KRhS2 (P-3m1) by DD-r²SCANH → theoretical band-gap energy 2.10 eV
β-cristobalite SiO2 (No. 122), (100) in-plane biaxial strain of +1.5% by DFT (r2SCAN) (remark: doubtful) → out-of-plane strain ε⊥ for the (100) orientation 0.491 %
In2Al5As7 (R3m) by PET-MAD-S 1.6 (machine-learned potential) → lowest zone-center optical phonon frequency (negative if imaginary) 30.87 cm⁻¹, κl,avg (300 K) 23.53 W/(m·K), lattice thermal conductivity perpendicular to the c axis at room temperature 28.59 W/(m·K), lattice thermal conductivity in the c direction at room temperature 13.39 W/(m·K), direction-averaged lattice contribution to the thermal conductivity at room temperature with every element isotopically pure 23.55 W/(m·K)
Cd5SSeTe3 (No. 160), under uniaxial strain of -0.8% in the [0001] direction by DFT (PBEsol) (remark: without LO-TO splitting) → highest Γ-point phonon frequency 270 cm⁻¹
CuAgGe2N2O2 (Pm) by hybrid DFT (HSE06) → atomic volume 14.2 A^3/atom
zinc-blende GaN (F-43m), +2.25% uniaxial strain along [111] by r²SCAN+D3(BJ) → theoretical band-gap energy 2.11 eV; vs measured: unstrained GaN (cubic, F-43m): band gap = 3.23 eV (300 K)
VNb6TaSe4 (No. 107) by HSE03+SOC → theoretical band-gap energy 0.00 eV
BaIrGe (P4/nmm) by DFT (r2SCAN) → lowest zone-center optical phonon frequency (negative if imaginary) 64.50 cm⁻¹
SnPb4BaS6 (No. 12) by DFT (r2SCAN) → reciprocal of the direction-averaged inverse hole effective mass 0.407 m₀, highest zone-center phonon frequency of the computed cell 241.7 cm⁻¹, mixing energy relative to Ba5SnS6 and Pb5SnS6 in the C2/m structure 3.655 meV/atom
ScLiC (No. 216) by DFT (PBEsol) (remark: doubtful) → average ε∞ 11.52, isotropically averaged refractive index n(λ → ∞) 3.394
Sn7Ge4Si (P3m1), +2.4% biaxial strain in the (0001) plane, other dimensions held by DFT (r2SCAN) → density of electronic states g(E) within roughly 0.4 eV on either side of the Fermi level 0.099 states/eV per atom, strain energy per atom 12.56 meV/atom, average in-plane stress (tensile positive) 2.664 GPa
Li2MgSiTe4 (No. 121) by OFR2 → atomic volume 29.4 A^3/atom
WC-type OsB by optB88-vdW → ρλ perpendicular to the c-axis 8.684 10⁻¹⁶ Ω m², ρλ along the c-axis 15.49 10⁻¹⁶ Ω m²
Ru2YSiP (No. 107) by MACE-MPA-0 (machine-learned potential) → bulk elastic modulus 139 GPa
NiPt5Si3 (No. 38) by DFT (PBEsol) → lowest zone-center optical phonon frequency (negative if imaginary) 56.26 cm⁻¹, electron-phonon mass enhancement parameter λ 0.291, electronic MFP λe (T = 300 K) 9.698 nm
ferroelectric NaNO2 by hybrid DFT (HSE06) → theoretical band-gap energy 4.48 eV; vs measured: optical gap = 3.22 eV (77 K, optical absorption onset)
Pd2Ti (No. 69) by DFT (LDA) → theoretical band-gap energy 0.00 eV
rock-salt InN (Fm-3m), -1.6% biaxial strain in the (110) plane by hybrid DFT (HSE06) → theoretical minimum direct band gap 2.016 eV, strain energy per atom 8.206 meV/atom, average in-plane stress (tensile positive) -6.710 GPa; vs measured: unstrained InN (P63mc): band gap = 0.7 eV (300 K, direct)
KBr2 (No. 12) by DFT (PBEsol) → a-axis lattice constant 8.765 angstrom, unit cell dimension b 4.906 angstrom, cell length c 11.98 angstrom, ρ_calc 2.711 g/cm^3, average distance from each atom to its closest neighbor 2.900 angstrom, β (conventional cell) 108.9 degrees
Al3Pd4 (No. 71) by DFT (PBEsol) → atomic volume 14.4 A^3/atom
CrTaC (No. 156) by MACE-MPA-0 (machine-learned potential) → C44 76.99 GPa, isotropic Poisson ratio (VRH) 0.309, longitudinal acoustic velocity (polycrystalline average) 5.558 km/s, transverse sound velocity vt of the polycrystalline aggregate 2.924 km/s, θD^el 426.1 K
SnNa2O3 (No. 15) by hybrid DFT (HSE06) → theoretical band-gap energy 3.67 eV
InTi2Hf (No. 123) by PET-MAD-S 1.6 (machine-learned potential) → Voigt–Reuss–Hill shear modulus 45.72 GPa, VRH-averaged elastic modulus E 118.7 GPa, C11 138.3 GPa, C12 89.53 GPa, C13 75.81 GPa, C33 127.0 GPa
Al2PSb (No. 156), under uniaxial strain of -1.5% in the [11-20] direction by revPBE0 → theoretical minimum direct band gap 1.597 eV
MgPt2In (I4/mmm), -3% biaxial strain in the (001) plane by r²SCAN-L → density of electronic states g(E) within roughly 0.2 eV on either side of the Fermi level 0.217 states/eV per atom, Fermi velocity averaged over the Fermi surface 11.37 10⁵ m/s, strain energy per atom 20.86 meV/atom, average in-plane stress (tensile positive) -7.054 GPa
Al2InZr (No. 123) by optB88-vdW → atomic volume 19.1 A^3/atom
In4PSb3 (P-4m2) by DFT (PBEsol) → Voigt–Reuss–Hill shear modulus 21.60 GPa, VRH-averaged elastic modulus E 56.21 GPa, C11 79.47 GPa, C12 25.29 GPa, C13 37.29 GPa, C33 66.24 GPa
Pb3Ge2Sn (No. 44) by DFT (LDA) → bulk elastic modulus 44 GPa
alpha-Li2O, (110) in-plane biaxial strain of +1.6% by DFT (LDA) → atomic volume 8.0 A^3/atom; vs measured: unstrained Li2O (Fm-3m): volume = 8.22 Å³/atom (diffraction)
WSTe (R3m), at 2 GPa by GW (G0W0@PBE) → theoretical minimum direct band gap 1.769 eV
NbTiSe4 (No. 10), (001) in-plane biaxial strain of +2% by DFT (LDA) → atomic volume 20.5 A^3/atom
MgCaSrSe3 (No. 15) by DFT (PBEsol) (remark: doubtful) → electron effective mass 0.39 m₀